compound & symmetry & case & method & remark & result & experiment \\
\hline
MgTl$_2$SiTe$_2$Se$_2$ & No. 5 & - & PET-OMat-S (machine-learned potential) & - & shear sound speed (polycrystalline) 1.204 km/s; Debye temperature Θ$_D$ from the average sound velocity 126.5 K & - \\
Ni$_2$Zr$_3$Ge$_4$ & No. 12 & neutral Zr vacancy defect (VZr) (8-fold site), calculated in a cell of 27 atoms & HSEsol & - & near-Fermi-level density of states (DOS, window half-width ≈ 0.4 eV) 0.368 states/eV per atom & - \\
Fe$_5$Sn(10-10) slab & No. 164 & slab thickness = 14.2 Å & HISS & doubtful: it includes the strain energy of another functional's geometry & specific surface energy 1.77 J/m² & - \\
Na2ScCrSe4 & P2/m & point defect S_Se (next to 1 Cr, 3 Na and 2 Sc), 1 in 16 & GW (G0W0@r2SCAN) & - & theoretical largest gap near E$_F$ 2.026 eV; theoretical highest occupied to lowest unoccupied eigenvalue gap 2.026 eV & - \\
Ba8ZnGa2 & C2/m & (110) surface, 16.4 Å film & PBEsol & - & electron work function 2.34 eV & - \\
MgZn3S4 & P-43m & Au substituting for Zn, 1 in 12 & HSE06 & - & theoretical largest gap near E$_F$ 2.795 eV; theoretical highest occupied to lowest unoccupied eigenvalue gap 0.000 eV & Zn0.75Mg0.25S (alloy, P63mc): band gap 3.95 eV (film, 300 K, optical transmission) \\
NbCo$_6$Al$_5$ & No. 65 & neutral Co vacancy defect (VCo) (next to 6 Al, 6 Co and 2 Nb), calculated in a cell of 36 atoms & r2SCAN & - & near-Fermi-level density of states (DOS, window half-width ≈ 0.4 eV) 0.416 states/eV per atom; spin polarization near the Fermi level 34.91 %; total magnetic moment per cell 6.52 μB; maximum local spin moment 0.744 μB & - \\
Y8As4P3S & R-3m & C substituting for P, 1 in 6 & r2SCAN & - & near-Fermi-level density of states (DOS, window half-width ≈ 0.4 eV) 0.116 states/eV per atom & - \\
martensitic NbCo$_2$Sn & - & neutral Sn vacancy defect (VSn) (14-fold site), 32-atom cell, chemical potentials of the pure elements & MACE-MPA-0 (machine-learned potential) & - & E$_{form}$ 2.28 eV & - \\
RbCdZrF7 & Cmcm & Bi substituting for Cd, 1 in 4 & PBEsol & - & total magnetic moment per cell 1 μB & - \\
Ba$_6$PtS$_5$(010) slab & No. 12 & slab thickness = 20.1 Å & SCAN+rVV10 & doubtful: it includes the strain energy of another functional's geometry & specific surface energy 0.84 J/m² & - \\
Ru$_2$NiAg & No. 65 & In substitutional on Ru (InRu), site fraction 1/18 & SG4 & doubtful: it includes the strain energy of another functional's geometry & substitutional energy -1.17 eV & - \\